DFT results

| Formula | Space group | Case | Functional | V/N [Å^3/atom] | measured |
|---|---|---|---|---|---|
| Zr3NiIn2 | P-3m1 | - | DFT (r2SCAN) | 20.4 | - |
| 2H-silicon carbide | P6$_3$mc | +2.4% axial strain in the [1-100] direction | SCAN+rVV10 | 10.5 | unstrained SiC (P63mc): volume 10.34 Å³/atom (diffraction) |